1. orthorhombic FeCoB₂ (space group Pmn2₁): r²SCAN E_f -0.24 eV atom⁻¹
2. monoclinic scandium oxyfluoride (space group P2₁/c): r²SCAN E_f -4.08 eV atom⁻¹
3. tetragonal Ni₂RhP (space group I4̄2m): r²SCAN E_f -0.43 eV atom⁻¹
4. zinc blende ZnS: r2SCANh E_f -1.03 eV atom⁻¹ [expt.: formation enthalpy -206 kJ/mol (zincblende, 298.15 K)]
5. hexagonal ZrRhSn (space group P6̄2c): r²SCAN E_f -0.84 eV atom⁻¹
6. tetragonal In₂GeS (space group I4̄2d): HSE E_f -0.29 eV atom⁻¹
7. Cd2As2O7 (space group C2/c): HSE E_f -1.31 eV atom⁻¹
8. hexagonal LaPdPt₃B (space group P6/mmm): r²SCAN E_f -0.87 eV atom⁻¹
9. tetragonal Sr₂Nb₅O₉ (space group P4/mmm): GGA-PBEsol E_f -2.64 eV atom⁻¹
10. Ba2SiS4 (space group Pnma): r²SCAN E_f -1.89 eV atom⁻¹
11. FeZn6 (space group Fm-3m): r²SCAN E_f 0.01 eV atom⁻¹
12. monoclinic CrTi₂O₅ (space group C2/c): r²SCAN E_f -3.01 eV atom⁻¹
13. hexagonal Co₂Al₅ (space group P6₃/mmc): GGA-PBEsol E_f -0.47 eV atom⁻¹ [expt.: formation enthalpy -294 kJ/mol (ε)]
14. olivine lithium cobalt arsenate: r2SCAN+U E_f -1.71 eV atom⁻¹
15. orthorhombic Tm₂Ni₂Cd₃ (space group Cmmm): r²SCAN E_f -0.38 eV atom⁻¹
16. orthorhombic Zr₂ZnC (space group Cmcm): r²SCAN E_f -0.69 eV atom⁻¹
17. rhombohedral Mg₂GaSbO₆ (space group R3): r²SCAN E_f -2.32 eV atom⁻¹
18. tetragonal Cd₃BeTe₄ (space group I4̄2m): r2SCAN+rVV10 E_f -0.49 eV atom⁻¹
19. orthorhombic V₂RuPt (space group Cmmm): GGA-PBEsol E_f -0.41 eV atom⁻¹
20. Bi2Pt2O7 (space group Fd-3m): HSE E_f -0.81 eV atom⁻¹
21. cubic WCr₂₂C₆ (space group Fm3̄m): r²SCAN E_f 0.12 eV atom⁻¹
22. tetragonal Sc₂Co (space group I4/mcm): r²SCAN E_f -0.13 eV atom⁻¹ [expt.: formation enthalpy -80.2 kJ/mol (give or take 0.02, by direct synthesis calorimetry)]
23. monoclinic BaV₄O₉ (space group P2/c): r2SCAN+U E_f -2.67 eV atom⁻¹
24. tetragonal SrAgTeF (space group P4/nmm): r²SCAN E_f -2.15 eV atom⁻¹
25. monoclinic NiGeO₂ (space group C2/m): r2SCAN+U E_f -0.89 eV atom⁻¹
26. tetragonal CaPdGe₃ (space group I4mm): r²SCAN E_f -0.50 eV atom⁻¹
27. orthorhombic LuNiSn₂ (space group Cmcm), nonmagnetic calculation: r²SCAN E_f -0.39 eV atom⁻¹
28. triclinic C₆H₆O₈N₄ (space group P1̄): r2SCAN+rVV10 E_f -0.31 eV atom⁻¹
29. monoclinic InSbS₄ (space group P2/m): r²SCAN E_f -0.38 eV atom⁻¹
30. Cu2MgSnTe4 (space group I-42m): GGA-PBEsol E_f -0.26 eV atom⁻¹
31. orthorhombic perovskite strontium molybdate(IV) (space group Imma): r²SCAN E_f -2.64 eV atom⁻¹ [expt.: SrMoO3 (Pm-3m): formation enthalpy -306 kcal/mol, or -2.65 eV/atom (298 K)]
32. orthorhombic PrAsTe (space group Pnma): HSE E_f -1.42 eV atom⁻¹